Simulation summary

PET-OMat-S (machine-learned potential) gives TaAlGe (space group #107) a volume of 16.5 Å³ per atom.
MS2 predicts that Ba2BiTaO6 (space group #25) has a volume of 17.6 Å³ per atom.
rigid-ion Morse (force field) gives SnGe2SiO8 (space group #65) (+1.6% uniaxial strain parallel to [010]) a volume of 9.8 Å³ per atom.
PBEsol gives Ti5Tl3 (space group #65) a volume of 18.4 Å³ per atom.
PBEsol gives MnRh2Pd6 (space group C2/m) (remark: not the ground state) a volume of 14.1 Å³ per atom.
In experiments on Hg3ZrSe2Br6 (P21/c), the volume is 29.88 Å³/atom (diffraction). PBEsol predicts that Hg3ZrSe2Br6 (space group P21/c) has a volume of 29.8 Å³ per atom.
optB86b-vdW gives chalcopyrite MgSiAs2 a volume of 23.8 Å³ per atom.
HSE06 predicts that BaCaSn2O6 (space group P4/mmm) has a volume of 13.5 Å³ per atom.